Simulation summary

In experiments on unstrained InAs (F-43m), the volume is 27.79 Å³/atom (diffraction). GFN1-xTB (tight binding) gives rock-salt indium arsenide (Fm$\bar{3}$m, no. 225) (-0.8% (111) biaxial strain) a volume per atom of 19.5 Å³ per atom. r²SCAN gives ordered Zr$_{0.75}$Hf$_{0.25}$O$_{2}$ (P4/mmm, no. 123) a volume per atom of 10.9 Å³ per atom. When unstrained NaCuSe (P4/nmm) is measured, the volume is 19.11 Å³/atom (diffraction). GGA-PBE predicts that NaCuSe (P4/nmm) (+0.8% biaxial strain in the (110) plane) has a volume per atom of 19.5 Å³ per atom. r²SCAN gives ordered In$_{0.75}$Ga$_{0.25}$Se (Cmmm, no. 65) a volume per atom of 24.5 Å³ per atom. When GeO2 (P3221) is measured, the volume is 13.54 Å³/atom (298 K, diffraction). rigid-ion Morse (force field) gives α-quartz germanium dioxide a volume per atom of 16.6 Å³ per atom. TPSS gives antifluorite Mg2Ge (Fm-3m) a volume per atom of 21.7 Å³ per atom. When KO4Cl (F-43m) at ambient pressure is measured, the volume is 17.37 Å³/atom (diffraction). GGA-PBE gives KO$_{4}$Cl (F$\bar{4}$3m, no. 216) (under 3 GPa pressure) a volume per atom of 16.2 Å³ per atom. LDA+U predicts that CuAuClI (Pmm2, no. 25) has a volume per atom of 24.4 Å³ per atom.